Computed values

Task: estimate the r2SCAN+U result for Mn23FeO32 (space group P-1).
Answer: d_NN(Mn–O) 1.92 Å and d_NN(Fe–O) 1.98 Å

Q: What does r2SCAN+U give for CuNiF4 (space group Cmmm)?
A: The local magnetic moment on Cu is -0.82 μ_B and the local magnetic moment on Ni is 1.74 μ_B.

Task: estimate the r2SCAN result for ZrTa2Pd9 (space group I4/mmm).
Answer: average net Bader charge per Zr atom 1.79 e, average net Bader charge per Ta atom 1.60 e and average net Bader charge per Pd atom -0.55 e

Q: What does r2SCAN+rVV10 give for K2AgBi (space group Cmcm)?
A: The V/N is 34.7 Å^3/atom.
In experiments on K2AgBi (C2221), the volume is 35.01 Å³/atom (diffraction).

Task: estimate the r2SCAN result for Sr2AgGa3Ge4 (space group P-4m2).
Answer: bare conduction-electron plasma energy E_p 4.93 eV, minimum Drude plasma frequency over polarization directions 1.54 eV, lowest-energy plasmon 13.27 eV, solar absorptivity of the opaque material 40 %, fraction of daylight transmitted by a 10-nm-thick film 20 % and width of the hyperbolic frequency range 0.42 eV

Q: What does r2SCAN give for Sc4MgC2S (space group P-6m2)?
A: The magnetization M is 0.09 μ_B/atom.

Task: estimate the r2SCAN+U result for Cu6RhF12 (space group R-3).
Answer: DOS(E_F) 0.43 per eV per atom

Q: What does r2SCAN give for NbMoRh6 (space group P-6m2)?
A: The shortest Rh–Rh distance is 2.69 Å, the d_NN(Mo–Rh) is 2.70 Å and the d_NN(Nb–Rh) is 2.71 Å.

Task: estimate the r2SCAN result for LaMgNi (space group P-62m).
Answer: average net Bader charge per La atom 1.09 e, average net Bader charge per Mg atom 1.20 e and average net Bader charge per Ni atom -2.29 e

Task: estimate the r2SCAN result for Ti3RhAl2C (space group Fd-3m).
Answer: V/N 13.8 Å^3/atom

Task: estimate the r2SCAN result for MnAu6Zn5 (space group P2/m).
Answer: V/N 15.8 Å^3/atom

Q: What does r2SCAN give for La3Sc2Ga3O12 (space group Ia-3d)?
A: The r2SCAN band gap without spin-orbit coupling is 3.94 eV.

Q: What does r2SCAN give for Y2Sc4In3C3 (space group C2/c)?
A: The E_form is -0.65 eV per atom.

Task: estimate the r2SCAN result for Lu5Sn3 (space group P6_3/mcm).
Answer: Im ε_inter at ħω = 3 eV 12 and Im ε_inter at ħω = 5 eV 8.0

Q: What does r2SCAN give for Rb3PdH5 (space group P4/mbm)?
A: The d_NN(Pd–H) is 1.65 Å and the d_NN(Rb–H) is 2.83 Å.

Q: What does r2SCAN give for ScMnB4 (space group Pbam) (remark: metallic, and in good metals electrons carry most of the heat)?
A: The K/G is 1.07, the longitudinal speed of sound is 10.4 km s⁻¹, the v_t is 6.73 km s⁻¹, the average sound velocity is 7.39 km s⁻¹, the θ_Debye is 1067 K and the minimal lattice thermal conductivity (k_min) is 3.1 W/m-K.

Task: estimate the r2SCAN result for Pd4Pt4Al (space group I4/mmm).
Answer: modulus of rigidity 64.9 GPa, elastic modulus (E) 177 GPa, Poisson coefficient 0.37, ρ 15.4 g/cm³, bulk modulus 224 GPa and elastic anisotropy index Aᵁ 1.0

Q: What does r2SCAN+rVV10 give for La4Bi2PTe (space group P2/m)?
A: The V/N is 33.3 Å^3/atom.

Task: estimate the r2SCAN+rVV10 result for Y3AsTe2 (space group C2/m).
Answer: bare conduction-electron plasma energy E_p 3.65 eV, minimum Drude plasma frequency over polarization directions 3.04 eV, lowest-energy plasmon 16.18 eV, solar absorptivity of the opaque material 58 %, fraction of daylight transmitted by a 10-nm-thick film 66 % and width of the hyperbolic frequency range 0.20 eV

Q: What does r2SCAN+U shifted to the HSE06 gap give for Li5Co2MnO8 (space group P1)?
A: The RI at 589 nm (vibration direction 31° from b) is 2.28, the refractive index at 589 nm in a direction 45° from the a axis is 2.57 and the n(589 nm) at 43° from c is 2.60.

Task: estimate the HSE06 result for Li2ThSb2 (space group P-3m1).
Answer: theoretical minimum vertical gap between the valence and conduction bands 1.39 eV, theoretical electronic band gap E_g with SOC included 0.59 eV and theoretical smallest direct gap including spin–orbit coupling (SOC) 1.11 eV

Q: What does r2SCAN shifted to the HSE06 gap + SOC give for PbZrSiO5 (space group C2/c)?
A: The static index of refraction (electronic only) is 2.03, the electronic contribution to the dielectric constant is 4.12, the refractive index at 589 nm is 2.08, the birefringence Δn at long wavelengths is 0.063, the optical birefringence at 589 nm is 0.067 and the Abbe no. is 28.

Task: estimate the r2SCAN+U result for Sr3Ni2CmO8 (space group Amm2).
Answer: V/N 12.6 Å^3/atom

Q: What does r2SCAN give for CaMgIn6 (space group P4/mmm)?
A: The maximum ρλ over the transport axes is 10.4 ×10⁻¹⁶ Ω m².

Task: estimate the r2SCAN+rVV10 shifted to the HSE06 gap result for KSrBi (space group Pnma).
Answer: static index of refraction (electronic only) 2.72, electronic contribution to the dielectric constant 7.42, refractive index at 589 nm 3.39, birefringence Δn at long wavelengths 0.067, optical birefringence at 589 nm 0.092 and direct absorption onset at α = 1 μm⁻¹ 1.43 eV

Q: What does r2SCAN+rVV10 give for TlCdAsCl6 (space group P312)?
A: The m_e* is 1.30 m0.

Q: What does r2SCAN give for Ni5Pt7 (space group C2)?
A: The volume dependence of the magnetic moment, ∂ln m/∂ln V is 0.52 and the bulk modulus is 224 GPa.

Q: What does r2SCAN give for Yb2Te4SO14 (space group P-1)?
A: The V_zz(S) is -1.34 ×10²¹ V/m², the EFG asymmetry (S) is 0.46, the S quadrupolar coupling magnitude is 2.25 MHz and the highest pure quadrupole resonance frequency of sulfur is 1.16 MHz.

Q: What does r2SCAN+rVV10 give for AuPuBr4 (space group C2/c)?
A: The electron effective mass along [100] is 26 m0.

Task: estimate the r2SCAN shifted to the HSE06 gap + SOC result for KTlAl2Br8 (space group R-3).
Answer: real part of the refractive index at 589 nm with the electric field perpendicular to c 1.83 and real part of the refractive index for E ∥ c at 589 nm 1.84

Task: estimate the r2SCAN+rVV10 result for Ba3SnO (space group Imma).
Answer: C11 81.2 GPa, C12 23.9 GPa, C13 22.5 GPa, C22 77.3 GPa, C23 25.9 GPa and C33 77.5 GPa

Task: estimate the r2SCAN result for Ca2LaSc (space group P4mm).
Answer: Sc quadrupolar coupling magnitude 15.3 MHz and highest pure quadrupole resonance frequency of scandium 3.28 MHz